First-principles data

Q: What does HSE06 give for AsNO (Cc, No. 9)?
A: The computed band gap is 4.11 eV.

Task: estimate the DD-PBE0 result for LiNa2BiBr6 (R3, No. 146).
Answer: computed band gap 5.34 eV

Q: What does r²SCAN+D3(BJ)-ATM give for Mg3CdSe4 (P-4m2)?
A: The computed band gap is 2.59 eV.

Q: What does r2SCAN give for TaNbWMo (I4/mmm) (-0.5% biaxial strain in the (001) plane)?
A: The computed band gap is 0.00 eV.

Task: estimate the sX-LDA result for La2Zn2PSbO2 (P4mm) (+3% uniaxial strain along [100], other dimensions held).
Answer: computed band gap 0.44 eV

Task: estimate the optB86b-vdW result for CaMgSn (P4/nmm, No. 129).
Answer: computed band gap 0.00 eV

Q: What does PBEsol0 give for SbAsO4 (I41/a)?
A: The computed band gap is 4.23 eV.

As measured, unstrained ZnO (wurtzite, P63mc) has a band gap of 3.37 eV (bulk).
Task: estimate the LDA result for ZnO (zinc oxide) (+3.6% shear strain between [1-100] and [11-20]).
Answer: computed band gap 0.68 eV

Q: What does AM05 give for In2B2PAs3 (Cm, No. 8)?
A: The computed band gap is 0.00 eV.

Q: What does optB88-vdW give for double perovskite strontium aluminum tantalate (Fm-3m, No. 225) (+3% biaxial strain in the (110) plane, other dimensions held)?
A: The computed band gap is 3.49 eV.

Task: estimate the rVV10 result for ordered Mg0.125Hg0.25Zn0.625Te (P3m1, No. 156).
Answer: computed band gap 0.15 eV

When unstrained Si (Fd-3m) is measured, the band gap is 1.11 eV (300 K).
Q: What does HSE06 give for Si (C2/m) (+2% uniaxial strain along [100])?
A: The computed band gap is 0.90 eV.

Task: estimate the HSE06 result for Pb6HgSTe6 (R3m, No. 160).
Answer: computed band gap 0.67 eV

Q: What does HSE06 give for NbW3Al4 (Pm)?
A: The computed band gap is 0.00 eV.

Task: estimate the rev-vdW-DF2 result for InSnSb (P3m1, No. 156) (-1.5% uniaxial strain along [0001]).
Answer: computed band gap 0.00 eV

Q: What does HSE06 give for Sn2InN (R-3m, No. 166)?
A: The computed band gap is 0.00 eV.

Q: What does HSE06 give for AuMg4 (I4/mmm, No. 139)?
A: The computed band gap is 0.00 eV.

In experiments on Lu2Si2O7 (C2/m), the optical gap is 7.15 eV (10 K, exciton peak in synchrotron VUV luminescence excitation).
Q: What does HSE06 give for thortveitite-type lutetium pyrosilicate?
A: The computed band gap is 6.49 eV.

Task: estimate the HSE06 result for HfWSn (I4/mmm, No. 139).
Answer: computed band gap 0.00 eV

Q: What does HISS give for Si6GeCSn4 (C2) (remark: doubtful)?
A: The computed band gap is 0.42 eV.

Task: estimate the LDA result for Ag7Pt (Fm-3m, No. 225).
Answer: computed band gap 0.00 eV

Q: What does PBEsol give for ordered Sc0.25Ga0.25Al0.5N (Pm, No. 6) (at 8 GPa)?
A: The computed band gap is 3.15 eV.

Task: estimate the HSE06 result for LiFe2IO6 (R3, No. 146).
Answer: computed band gap 3.12 eV

Task: estimate the evGW0@r²SCAN result for Ga2TeS (P-3m1).
Answer: computed band gap 1.86 eV